{"compound": "Ca1 Mn1 O2", "space_group": "C2/m", "system": "biaxial ε∥ = -2.4%, (001) plane", "method": "r2SCAN meta-GGA", "net magnetization [μB per atom]": 0.00}
{"compound": "Cd2 Rh1 V1", "space_group": "Fm-3m", "method": "DFT (PBE)", "remark": "doubtful", "formation energy per atom [eV atom⁻¹]": 0.28}
{"compound": "Nb1 Sn1 Te4", "system": "ultrathin sheet", "method": "DFT (PBE)", "computed band gap [eV]": 0.00}
{"compound": "C2 Hf2 Si1 Zr1", "space_group": "P3m1", "system": "biaxial ε∥ = -1.2%, (0001) plane", "method": "DFT (PBEsol)", "density of states within about 0.2 eV of the Fermi energy [states/eV per atom]": 0.264, "energy difference ΔE with respect to the unstrained lattice [meV/atom]": 4.868, "⟨σ∥⟩ (tension positive) [GPa]": -4.592}
{"compound": "Ag1 Au1 Sn1", "space_group": "I4/mmm", "system": "under uniaxial strain of +3% in the [110] direction", "method": "r2SCAN meta-GGA", "density of states within about 0.2 eV of the Fermi energy [states/eV per atom]": 0.326}
{"compound": "lead(II) oxide", "system": "ultrathin sheet", "method": "MACE-MPA-0 (machine-learned potential)", "remark": "without LO-TO splitting", "top zone-centre optical mode [cm-1]": 414}
{"compound": "S6 Ti1 Zr1", "system": "ultrathin sheet, both in-plane lattice constants changed by +3%", "method": "DFT (PBEsol)", "avg. NN distance rNN [Å]": 2.301, "z_max − z_min of the atomic positions [Å]": 5.642, "distance from zirconium to the closest atom in its first coordination shell [Å]": 2.574, "longest Zr bond length in the first coordination shell [Å]": 2.727}
{"compound": "Ge1 Pb2 S1 Te2", "space_group": "P3m1", "method": "PET-MAD-S 1.6 (machine-learned potential)", "formation energy per atom [eV atom⁻¹]": -0.37}
{"compound": "S1 Se5 Sn3", "space_group": "P3m1", "method": "PBE+D3(BJ)", "formation energy per atom [eV atom⁻¹]": -0.39}
{"compound": "AlB7P8", "space_group": "Imm2", "method": "r²SCAN+rVV10", "density of states within about 0.4 eV of the Fermi energy [states/eV per atom]": 0.041}
{"compound": "Cu1 Ni1 Ti1 W1", "space_group": "P4mm", "method": "RPBE", "density of states within about 0.2 eV of the Fermi energy [states/eV per atom]": 0.788, "mean Fermi velocity ⟨vF⟩ [10⁵ m/s]": 2.436}
{"compound": "Ag3 Au3 Sn2", "space_group": "Amm2", "system": "biaxial ε∥ = -2.4%, (001) plane", "method": "DFT (PBE)", "volume per atom [Å³/atom]": 19.3}
{"compound": "Cd4 S1 Se1 Te2", "space_group": "P3m1", "method": "WC", "remark": "doubtful: the gap is so narrow that the bands may be crossed or inverted", "computed band gap [eV]": 0.06}
{"compound": "AuIn", "space_group": "R-3m", "method": "DFT (PBE)", "density of states within about 0.2 eV of the Fermi energy [states/eV per atom]": 0.348, "mean Fermi velocity ⟨vF⟩ [10⁵ m/s]": 12.97}
{"compound": "Fe1 Mn5 Sn2", "space_group": "Amm2", "system": "external pressure of 5 GPa", "method": "DFT (PBEsol)", "a-axis length [Å]": 4.189, "cell length b [Å]": 5.317, "unit-cell edge length c [Å]": 9.200, "theoretical density [g/cm³]": 9.205, "avg. NN distance rNN [Å]": 2.471, "distance from tin to the closest atom in its first coordination shell [Å]": 2.658}
{"compound": "Pb1 Se1 Sn1 Te1", "space_group": "P2_1/m", "system": "biaxial ε∥ = -2.4%, (100) plane", "method": "DFT-LDA", "volume per atom [Å³/atom]": 27.8}
{"compound": "h-BN", "space_group": "P63/mmc", "system": "-2.4% uniaxial strain along [11-20]", "measured": "unstrained BN (P63/mmc): volume = 9.04 Å³/atom (diffraction)", "method": "GFN1-xTB (tight binding)", "volume per atom [Å³/atom]": 9.1}
{"compound": "InPS2", "space_group": "P-6m2", "method": "DFT (PBEsol)", "theoretical density [g/cm³]": 4.456, "avg. NN distance rNN [Å]": 2.507, "a-axis length [Å]": 3.247, "unit-cell edge length c [Å]": 8.567, "average distance from the P site to its 6 nearest neighbors [Å]": 2.432}
{"compound": "Ta3NbO10", "space_group": "Pm", "system": "-1.6% biaxial strain in the (001) plane", "method": "DFT-LDA", "CBM effective mass [m₀]": 0.43}
{"compound": "LGSe", "space_group": "R3m", "system": "under +2.4% shear between [1-100] and [0001]", "method": "DFT (PBE)", "remark": "without LO-TO splitting", "top zone-centre optical mode [cm-1]": 406}
{"compound": "barium manganite", "space_group": "R3m", "system": "+4.5% biaxial strain in (0001), no Poisson relaxation", "method": "HSE06 hybrid DFT", "net magnetization [μB per atom]": 0.20}
{"compound": "C2 Hf1 Nb1", "space_group": "P-6m2", "method": "PET-OMat-S (machine-learned potential)", "remark": "without LO-TO splitting", "top zone-centre optical mode [cm-1]": 649}
{"compound": "Ga2AlP3", "space_group": "Imm2", "method": "DFT (PBEsol)", "hole effective mass mh* harmonically averaged over directions [m₀]": 0.253}
{"compound": "Al1 As4 Ga1 In2", "space_group": "I-4", "method": "DFT (PBEsol)", "volume per atom [Å³/atom]": 25.3}
{"compound": "Cd1 Se3 Zn2", "space_group": "Cmc2_1", "method": "DFT (PBE)", "formation energy per atom [eV atom⁻¹]": -0.67}
{"compound": "Sb8Te9", "space_group": "R-3m", "system": "+1% uniaxial strain along [11-20]", "method": "PBE+D3(BJ)", "energy difference ΔE with respect to the unstrained lattice [meV/atom]": 0.476, "stress along the uniaxial loading direction (positive for tension) [GPa]": 0.497}
{"compound": "Ge1 N8 Si5", "space_group": "I-4", "system": "biaxial ε∥ = +4.5%, (100) plane", "method": "DFT (PBEsol)", "remark": "doubtful", "hole effective mass mh* harmonically averaged over directions [m₀]": 1.357}
{"compound": "Hf2GeSiO8", "space_group": "Cmm2", "method": "DFT (PBEsol)", "theoretical density [g/cm³]": 7.769, "avg. NN distance rNN [Å]": 1.872, "a-axis length [Å]": 6.418, "cell length b [Å]": 6.461, "unit-cell edge length c [Å]": 6.038, "average distance from the Hf site to its 6 nearest neighbors [Å]": 2.059}
{"compound": "Ag1 S2 V1", "space_group": "C2/m", "system": "keeping the AgCrS2 lattice", "method": "DFT (PBEsol)", "avg. NN distance rNN [Å]": 2.322, "average distance from the V site to its 6 nearest neighbors [Å]": 2.367}
{"compound": "Cs1 I6 Rb1 Zr1", "space_group": "F-43m", "method": "DFT (PBE)", "remark": "doubtful", "hole effective mass mh* harmonically averaged over directions [m₀]": 1.000}
{"compound": "InAlBi2", "space_group": "R-3m", "method": "r²SCAN+D4", "density of states within about 0.2 eV of the Fermi energy [states/eV per atom]": 0.584, "mean Fermi velocity ⟨vF⟩ [10⁵ m/s]": 8.337}
{"compound": "zinc oxide", "space_group": "F-43m", "system": "biaxial ε∥ = -1.5%, (111) plane", "measured": "unstrained ZnO (P63mc): volume = 11.90 Å³/atom (293 K, diffraction)", "method": "LDA+U", "volume per atom [Å³/atom]": 10.5}